Computed values

* CaSb2F12 (C2), 2D slab, number of layers: 1: r2SCAN+D3(BJ) (remark: doubtful) hole effective mass (harmonic mean over directions) 5.545 m_0
* YbPdZn, (001) slab, thickness ≈ 8 Å, Ce substituted for the outermost Yb: LDA+SOC (remark: 4f moments left out) maximum site-projected spin moment 0.815 Bohr magnetons, max. abs. orbital moment on a single atom 1.186 Bohr magnetons
* Ti2GaC MAX phase (P63/mmc): vdW-DF3-opt2 density of electronic states g(E) within roughly 0.4 eV on either side of the Fermi level 0.394 states/eV per atom
* Ca2LaInSe4 (P2/m): r2SCAN mean nearest-neighbour (NN) distance of selenium for a coordination number of 6 3.062 Å
* lautite (CuAsS) (Pnma), substitutional tin impurity at the arsenic site, sublattice concentration 1/16: r2SCAN density of electronic states g(E) within roughly 0.4 eV on either side of the Fermi level 0.147 states/eV per atom
* Mn2Hg5 (P4/mbm), (100) surface, 4.9 Å film: r2SCAN E_vac − E_F 4.14 eV
* CdZn6O7 (C2), substitutional nitrogen impurity at the oxygen site (site 1 of 4), 14.3% N-doped: r2SCAN total spin magnetic moment of the cell 1 Bohr magnetons, maximum site-projected spin moment 0.556 Bohr magnetons
* SrHfO3 (Pnma), Bi substituting for Hf, 1 in 8: HSE06 calculated largest spacing between adjacent energy levels near the Fermi level 2.440 eV, calculated HOMO-LUMO gap 0.000 eV [observed: SrHfO3 (Pnma): band gap 6.1 eV (film, spectroscopic ellipsometry)]